According to SevenNet-l3i5 (machine-learned potential), PtAgCuIn (#47) has an atomic volume of 16.6 Å³ per atom.
At the MEAM (force field) level, Mn<sub>2</sub>FeNi (#123) (uniaxially strained by -2.25% along [110]) shows an atomic volume of 11.8 Å³ per atom.
According to rev-vdW-DF2, WAs<sub>2</sub> (#139) has an atomic volume of 18.7 Å³ per atom.
According to GGA-PBEsol, cubic SrTiO<sub>3</sub> (uniaxially strained by +1.2% along [111]) has an atomic volume of 11.9 Å³ per atom. Experiment gives unstrained SrTiO3 (Pm-3m) a volume of 11.91 Å³/atom (diffraction).